Simulation summary

Q: What does r2SCANh give for triclinic RuP4?
A: The volume is 15.5 Å³/atom.
In experiments on it, the volume is 15.44 Å³/atom (diffraction).

Q: What does PBE+D3 give for chalcopyrite CdSiAs2 in I-42d, no. 122?
A: The low-frequency dielectric constant is 15.8.

Task: estimate the r2SCANh result for half-Heusler MnIrSn.
Answer: volume 19.4 Å³/atom
When it is measured, the volume is 19.69 Å³/atom (diffraction).

Task: estimate the SCAN result for hexagonal Pr2O3.
Answer: ΔH_f -3.61 eV per atom
As measured, it has a formation enthalpy of -432.5 kcal/mol (hexagonal, 298 K).

Task: estimate the PET-OMat (a learned potential that was trained on PBE), at its own relaxed structure and not DFT's result for AlB2-type LuB2 in P6/mmm.
Answer: ΔH_f -0.68 eV per atom

Task: estimate the rVV10 result for olivine-type Cd2GeO4 in Pnma, no. 62.
Answer: volume 14.3 Å³/atom
Measurements on Cd2GeO4 (Pnma) find a volume of 13.54 Å³/atom (diffraction).

Q: What does GGA-PBE give for Cs2Hg3I8 in Cm, no. 8 (remark: it relaxed far from the starting structure)?
A: The ΔH_f is -0.73 eV per atom.

Task: estimate the HSE06, corrected for spin-orbit coupling result for HfAu in P4/nmm, no. 129.
Answer: ΔH_f -0.58 eV per atom

Q: What does vdW-DF2 give for InSb-I?
A: The compressional wave velocity v_p is 3.15 km s⁻¹, the shear sound velocity is 1.78 km s⁻¹ and the θ_D is 171 K.
Experimentally, it has a longitudinal speed of sound of 3.59 km/s (293 K), a transverse speed of sound of 1.91 km/s (293 K) and a Debye temperature of 200 K (zincblende, 0 K).

Task: estimate the r2SCAN0 result for ZnBr2 in I41/acd, no. 142.
Answer: calculated smallest direct gap 5.78 eV

Task: estimate the PBE0 result for rock-salt YbSe in Fm-3m, no. 225.
Answer: rigidity modulus μ of the isotropic aggregate 36.6 GPa, effective isotropic Young modulus Y 88.2 GPa, ν (polycrystalline) 0.203, C11 120 GPa, C12 14.5 GPa and C13 14.5 GPa

Task: estimate the GGA-PBEsol result for wurtzite BeO in P63mc.
Answer: volume 6.9 Å³/atom
As measured, it has a volume of 6.90 Å³/atom (diffraction).

Q: What does r2SCAN0 give for Ag3VO4 in C2/c, no. 15?
A: The volume is 14.7 Å³/atom.
As measured, Ag3VO4 (C2/c) has a volume of 14.58 Å³/atom (100 K, diffraction).

Q: What does HSE give for 1T-ZrS2 in P-3m1, no. 164?
A: The high-frequency dielectric constant ε_∞ is 6.23.
Measurements on it find an electronic permittivity of 9.23 (in the basal plane, infrared reflectivity).

Task: estimate the BEEF-vdW result for Na2O in Fm-3m, no. 225.
Answer: calculated E_g 1.96 eV

Task: estimate the revTPSS result for rock-salt HfN in Fm-3m.
Answer: ΔH_f -1.83 eV per atom
Experimentally, it has a formation enthalpy of -373.6 kJ/mol (298 K, Kubaschewski thermochemical tables).

Q: What does revPBE+D3 give for A15 Cr3Ir?
A: The ΔH_f is -0.06 eV per atom.

Task: estimate the GGA-PBE result for tetragonal ADA (NH6AsO4).
Answer: high-frequency dielectric constant ε_∞ 2.51

Q: What does GGA-PBEsol give for L12 YPd3?
A: The ΔH_f is -0.86 eV per atom.
In experiments on it, the formation enthalpy is -316 kJ/mol (direct synthesis calorimetry).

Q: What does revPBE give for brown phase BaNd2CuO5?
A: The high-frequency dielectric constant ε_∞ is 5.57.

Task: estimate the revPBE+D3 result for SmAlO3 in Pnma.
Answer: cell parameter a 5.306 angstrom, lattice constant b 7.486 angstrom and unit-cell edge length c 5.290 angstrom
As measured, it has a = 5.29, b = 7.474, c = 5.291 Å (diffraction, on the paper's own axes).

Task: estimate the PBE0 result for post-perovskite CaIrO3.
Answer: calculated smallest direct gap 2.29 eV

Task: estimate the PBE+D3 result for LaAgSb2 in P4/nmm, no. 129.
Answer: volume 25.6 Å³/atom

Q: What does vdW-DF3-opt2 give for NaInSe2 in R-3m, no. 166?
A: The ΔH_f is -0.81 eV per atom.